First-principles data

* dicobalt carbide (Co2C) (Pnnm): DFT (r2SCAN) cell volume per atom 8.9 Å^3/atom; vs experimental value: volume = 9.38 Å³/atom (diffraction)
* silicon dioxide (SiO2) (P6422): DFT-PBEsol cell volume per atom 13.8 Å^3/atom; vs experimental value: volume = 13.23 Å³/atom (diffraction)
* rock salt yttrium monotelluride: PET-OMAD-S (machine-learned potential) cell volume per atom 27.9 Å^3/atom; vs experimental value: volume = 28.30 Å³/atom (diffraction)
* ZrRu2 (P63/mmc): PET-OMat-S (machine-learned potential) cell volume per atom 16.6 Å^3/atom; vs experimental value: volume = 16.23 Å³/atom (diffraction)
* γ-tungsten(VI) oxide: DFT-PBEsol cell volume per atom 13.7 Å^3/atom; vs experimental value: volume = 13.22 Å³/atom (diffraction)
* La2CuTiS6 (Fm-3m): DFT (r2SCAN) cell volume per atom 20.5 Å^3/atom
* LuScGa2O6 (P-3m1): SevenNet-l3i5 (machine-learned potential) cell volume per atom 11.7 Å^3/atom
* AgBiSCl2 (Cmcm): DFT (LDA) cell volume per atom 22.5 Å^3/atom; vs experimental value: volume = 24.02 Å³/atom (diffraction)